formula, symmetry, case, method, remark, result, observed
ZnGeN2, P-6m2, -, LDA, -, wavenumber of the lowest-lying optical phonon at the Brillouin zone centre (negative if imaginary) -220.8 cm⁻¹, -
PbZrO3, I4/m, on the lattice of PbTiO3, PBE, -, computed minimum vertical band gap 1.983 eV, -
ZrSiO4, F-43m, -, WC, -, K0 106 GPa, "ZrSiO4 (zircon, I41/amd): bulk modulus 224.9 GPa (single crystal, 300 K, single-crystal X-ray diffraction in diamond-anvil cell)"
Pd2Si, P-62m, -, MACE-MPA-0 (machine-learned potential), -, cell volume per atom 14.5 Å³ per atom, volume 13.94 Å³/atom (diffraction)
hexagonal close-packed Li, -, -, RPBE, -, wavenumber of the lowest-lying optical phonon at the Brillouin zone centre (negative if imaginary) 116.8 cm⁻¹, -
In4AlP4Bi, Cm, -, PBE, -, cell volume per atom 27.5 Å³ per atom, -
ordered WGe0.5Si1.5, Imma, -, PBE, -, cell volume per atom 14.1 Å³ per atom, -
alpha-quartz GeO2, P3221, -, RPBE, doubtful: it includes the strain energy of another functional's geometry, total energy with respect to the Pbcn structure -84.19 meV atom⁻¹, -